DFT results

[r²SCAN] HoZrSb in I4/mmm: formation enthalpy = -0.9 eV/atom
[r²SCAN] Li2Al3Si in P-4m2: formation enthalpy = -0.1 eV/atom
[HSE] Mg2AsN3 in Cmc2_1: formation enthalpy = -0.5 eV/atom
[r²SCAN] BaRh in R-3m: formation enthalpy = -0.2 eV/atom
[r²SCAN] LiZrAs in Pnma: formation enthalpy = -1.0 eV/atom
[r2SCAN+rVV10] RbCu3Br2Cl2 in C2: formation enthalpy = -0.9 eV/atom
[rev-vdW-DF2] LiCaN in P4/nmm: formation enthalpy = -0.7 eV/atom [observed: LiCaN (Pnma): formation enthalpy -217 kJ/mol (powder, high-temperature oxide melt drop solution calorimetry)]
[r2SCAN+rVV10] Ca2GaSeBr5 in P3m1: formation enthalpy = -1.8 eV/atom
[r²SCAN] Li2TlGe in Fm-3m: formation enthalpy = -0.2 eV/atom
[GGA-PBE] Lu3H in R3m: formation enthalpy = -0.2 eV/atom
[GGA-PBE] GaSF in P-6m2: formation enthalpy = -1.3 eV/atom
[r²SCAN] Mg9NiCu8Sn9 in P31m: formation enthalpy = -0.2 eV/atom
[r2SCAN+rVV10] ZnBN in R-3m: formation enthalpy = -0.9 eV/atom
[r²SCAN] ZrTiN2 in R-3m: formation enthalpy = -1.9 eV/atom
[r²SCAN] CaRu2Ge2 in I4/mmm: formation enthalpy = -0.6 eV/atom
[r²SCAN] MgAu5 in P-62m: formation enthalpy = -0.3 eV/atom